| Formula | Space group | experimental value | Method | Formation energy per atom [eV atom⁻¹] |
|---|---|---|---|---|
| Ag8NbP7N16 | C2 | - | HSE06 | -0.13 |
| hexagonal Ba₅CuAs₃ | P6₃/mcm, #193 | - | r²SCAN+rVV10 | -1.05 |
| tetragonal PtHg₂ | P4/mmm, #123 | formation enthalpy = -0.1534 eV/atom (quoted) | r2SCAN | -0.11 |
| (H3O)8CuSn4Cl23·32H2O | P1 | - | r²SCAN+rVV10 | -1.07 |
| monoclinic KUVO₆ | P2₁/c, #14 | - | r2SCAN | -2.92 |
| KCuSnTe2 | Pnma | - | r2SCAN | -0.51 |
| RbBa2Pt8 | Cm | - | r2SCAN | -0.54 |
| orthorhombic Al₂SnS₄ | Pnna, #52 | - | r²SCAN+rVV10 | -1.02 |
| BaThSc2Ge2N | P4/nmm | - | r2SCAN | -1.21 |
| triclinic Ta₂Te₂O₁₁ | P1̄, #2 | - | r2SCAN | -1.90 |
| monoclinic SrZr₄N₅ | C2/m, #12 | - | r2SCAN | -1.74 |
| trigonal NaSb₂F₉ | P3c1, #158 | - | r²SCAN+rVV10 | -2.64 |
| tetragonal LiBaCuSiTe₄ | I4̄, #82 | - | HSE06 | -0.84 |
| monoclinic Hf₁₂Ti₃₅Ru | Pm, #6 | - | r2SCAN | 0.02 |
| orthorhombic MgZn₃O₄ | Pmn2₁, #31 | - | HSE06 | -1.84 |
| CuTaW3Mo3S14 | R3 | - | r²SCAN+rVV10 | -0.95 |
| monoclinic Nb₄CoGa | Pm, #6 | - | r2SCAN | -0.20 |
| orthorhombic Cs₂HfO₃ | Cmcm, #63 | - | r²SCAN+rVV10 | -2.76 |
| orthorhombic Hf₁₂PdZn₄Bi₂ | Cmmm, #65 | - | r²SCAN+rVV10 | -0.25 |
| TlCu6Pd25S14 | Cm | - | r2SCAN | -0.31 |
| MgNiAl6V8O32 | R3 | - | r²SCAN+rVV10 | -2.61 |
| triclinic GeAs | P1̄, #2 | - | r2SCAN | -0.03 |
| Cu15Sn16I | R-3m | - | r²SCAN+rVV10 | 0.00 |
| CrV4MoO9 | P-3 | - | HSE06 | -2.51 |
| tetragonal SrAl₂Si₃S₁₀ | P4/mcc, #124 | - | r²SCAN+rVV10 | -1.13 |
| Ti11Mo10Al59 | P2/m | - | r2SCAN | -0.39 |
| CuOsO4 | Cmmm | - | r2SCAN | -0.98 |
| NaLaTa2O7 | Imma | - | PBEsol | -2.99 |
| NaPrTe2 | R-3m | - | r²SCAN+rVV10 | -1.58 |
| CsBiMgTeO6 | P312 | - | r²SCAN+rVV10 | -1.69 |
| hexagonal Th₅Sn₃ | P6₃/mcm, #193 | formation enthalpy = -510 kJ/mol (give or take 0.021, by direct synthesis calorimetry) | r2SCAN | -0.56 |
| monoclinic CeMn₂Hf₂O₈ | C2/m, #12 | - | HSE06 | -3.00 |